{"compound": "Ti15Al6Bi2As", "space_group": "Fmmm", "system": "in the unit cell of Ti15In6Bi2As", "method": "OFR2", "density of states N(E) averaged over approximately E_F ± 0.4 eV [states/eV per atom]": 0.956}
{"compound": "C16H16N2Se4", "space_group": "P-1", "system": "in the unit cell of C16H16N2S4", "method": "rVV10", "effective mass of electrons [m_e]": 1.33}
{"compound": "La2PdCuO6", "space_group": "R-3", "system": "+3% biaxial strain in (0001), no Poisson relaxation", "method": "r2SCAN meta-GGA", "mean nearest-neighbor separation [angstrom]": 2.138, "minimum first-shell coordination distance d_min of Cu [angstrom]": 2.063, "longest Cu bond length in the first coordination shell [angstrom]": 2.063}
{"compound": "CdPb3S2SeTe", "space_group": "I4mm", "method": "DFT (PBEsol)", "calculated band gap [eV]": 0.00}
{"compound": "Ba2Lu2O5", "space_group": "Ima2", "system": "-0.75% (100) biaxial strain", "method": "r2SCAN meta-GGA", "volume [Å³/atom]": 17.7}
{"compound": "Ca5Ga2As4", "space_group": "Cmce", "method": "MS0", "density of states N(E) averaged over approximately E_F ± 0.4 eV [states/eV per atom]": 0.110}
{"compound": "In3Al2AsSb4", "space_group": "C2", "method": "DFT (PBEsol)", "volume [Å³/atom]": 30.9}
{"compound": "Zn2CdSe3", "space_group": "Cmc21", "method": "DFT-LDA", "volume [Å³/atom]": 23.9}
{"compound": "Hf4C3O", "space_group": "R-3m", "method": "r2SCAN+D3(BJ)-ATM", "volume [Å³/atom]": 12.3}
{"compound": "Sc4CoCu2Ga", "space_group": "R-3m", "method": "r2SCAN meta-GGA", "length of lattice vector a [angstrom]": 4.569, "unit cell dimension c [angstrom]": 22.36, "calculated density [g/cm^3]": 5.368, "mean nearest-neighbor separation [angstrom]": 2.721, "minimum first-shell coordination distance d_min of Ga [angstrom]": 2.849, "longest Ga bond length in the first coordination shell [angstrom]": 3.194}
{"compound": "zinc telluride", "space_group": "R-3m", "method": "PET-OMAD-S+D3(BJ) (machine-learned potential)", "C44 [GPa]": 15.99, "VRH Poisson's ratio": 0.249, "observed": "ZnTe (F-43m): Poisson's ratio 0.3 (isotropic average of measured elastic constants)"}
{"compound": "MnRh2Cd4", "space_group": "P4/mmm", "method": "DFT (PBEsol)", "volume [Å³/atom]": 17.9}
{"compound": "C18H16N4O2", "space_group": "P-1", "system": "external pressure of 6 GPa", "method": "GLLB-SC", "orientationally averaged effective hole mass (harmonic average) [m_e]": 2.869}
{"compound": "Al8SiCN4S2", "space_group": "Amm2", "system": "uniaxial [100] strain of -3%", "method": "r2SCAN meta-GGA", "longest Si bond length in the first coordination shell [angstrom]": 2.271, "average transverse strain [%]": 0.950}
{"compound": "copper(I) gallium oxide", "space_group": "C2", "system": "C2-type ordering", "method": "DFT (PBEsol)", "remark": "doubtful: the average over energy may be far from the value at the Fermi level itself, and can even change the other way", "density of states N(E) averaged over approximately E_F ± 0.4 eV [states/eV per atom]": 0.347}
{"compound": "Mo3Ge", "space_group": "P63/mmc", "method": "r2SCAN meta-GGA", "density of states N(E) averaged over approximately E_F ± 0.2 eV [states/eV per atom]": 0.578}